Computed values

r2SCAN+rVV10 gives the tetragonal KPb4LaSe6(103) surface [I41/amd] a surface energy per unit area of 0.4 J/m2.
r2SCAN+rVV10 gives RaBaCe2As4 [Imma] a volume of 31 Å3/atom.
a switching path (energies and Berry phases in r2SCAN+U) predicts that rhombohedral LaBiFe2O6 [R3] has an intrinsic coercive electric field Ec of 7.5 MV/cm.
DFT (r2SCAN) predicts that 1T-tantalum disulfide [P-3m1] has a width of the photon-energy range with indefinite permittivity of 0.29 eV, a C* value in CIELAB colour space of 22, a CIELAB lightness of 71, a CIE a* of -3, a b* of 21 and a minimum plasma energy over polarizations of 2.17 eV.
Experimentally, Al2SiO5 (Pnma) has a band gap of 9.1 eV (single crystal, XPS valence edge plus core-level electron energy loss onset). DFT (r2SCAN) gives orthorhombic Al2SiO5 [Cmcm] a calculated band gap of 6.6 eV.
strained cells' levels (r2SCAN, without spin-orbit coupling) gives orthorhombic RaTaNbSe4 [Pbcm] (temperature: 600, bands: hse06, carriers: holes, doping: 19) a valence-band deformation potential of 2.3 eV.
r2SCAN+rVV10 predicts that Hf2Pt2InSb [I-42d] has a shear elastic modulus of 70 GPa and a Young's modulus of 181 GPa.
r2SCAN+U predicts that monoclinic Zn10Ni3O16 [P2/m] has a calculated band gap of 0.5 eV.
As measured, TiO2 (Pbcn) has a density of 4.33 g/cm³ (columbite TiO2-II). As measured, TiO2 (anatase, I41/amd) has a smallest direct gap of 3.5 eV. hybrid DFT (HSE06) gives TiO2-II [Pbcn] a calculated smallest direct gap of 4.30 eV and a theoretical density of 4.37 g/cm^3.
DFT (r2SCAN) gives CdGa6As4Se4 [P-42m] an optical dielectric constant calculated with r2SCAN of 8.74.
hybrid DFT (HSE06) predicts that LiGa3SnP4 [P63mc] has a calculated smallest direct gap of 2.16 eV.
r2SCAN+D4 gives tetragonal HfGeTe [P4/nmm] a bulk modulus K of 46 GPa.
DFT (r2SCAN) gives orthorhombic NdZn4 [Cmcm] a r2SCAN resistivity of a square wire of width 8 nm at 300 K of 41.1 uOhm cm.
r2SCAN+U gives cubic Cs2Ni2W3O12 [P213] a bulk modulus K of 50 GPa.
DFT (r2SCAN) gives orthorhombic Li2Ga [Cmcm] a ratio of the second-largest to the largest principal plasma energy of 0.70, a flat-surface solar absorptance of 48 %, a daylight transmittance at a film thickness of 10 nm of 20 %, a localised surface plasmon Q factor (−ε1/ε2) for 300 nm light of 0.87, a R(300 nm) of 62 % and a reflectance difference between polarizations at 300 nm of 23 points.
r2SCAN+rVV10 gives PdPt3Si4S4 [R3] a magnetic moment per atom of 0.0 Bohr magnetons per atom.
DD-r2SCANH gives cubic Al4SiO8 [F-43m] a DD-r2SCANH minimum direct gap minus fundamental gap of 0.00 eV.
DFT (r2SCAN) gives rhombohedral Ba5Bi6O18 [R3m] a volume of 16 Å3/atom.
r2SCANh predicts that trigonal MgTiMoO6 [P3] (remark: without LO-TO splitting) has a highest Γ-point phonon frequency of 845 cm^-1.
DFT (r2SCAN) predicts that trigonal Lu4Cu3ZnSn4 [P3m1] has a plasma energy ħω_p (r2SCAN) of 3.10 eV, a r2SCAN resistivity of a square wire of width 8 nm at 300 K of 37.8 uOhm cm, a r2SCAN electron-phonon resistivity at 77 K in the Ziman approximation of 5.63 uOhm cm, a Drude relaxation time at 300 K (r2SCAN) of 17.5 fs, a r2SCAN phonon-limited TCR at 300 K of 0.348 % per K and a ρ_max/ρ_min over crystal directions in r2SCAN of 3.78.
ensemble Monte Carlo (on r2SCAN's valleys corrected by HSE06) gives tetragonal HgCdZn2S4 [I-42m] (bands: hse06, direction: fastest, kelvin: 300, field: 100, length: 50) an electron v_avg from x = 0 to 50 nm under an applied field of 100 kV/cm of 2.47 10⁷ cm/s and a Monte Carlo electron mobility along the field of 490 cm²/(V s).
DFT (PBEsol) gives the (101) surface of HoScMg [Pnma] an E_vac − EF of 3.4 eV.
DFT (r2SCAN) gives the tetragonal MgHgSi2As4(102) surface [I-4] a surface energy per unit area of 0.7 J/m2.
DD-r2SCANH with spin-orbit coupling predicts that GaAlSe3 [R3m] has a DD-r2SCANH minimum direct gap minus fundamental gap of 0.02 eV.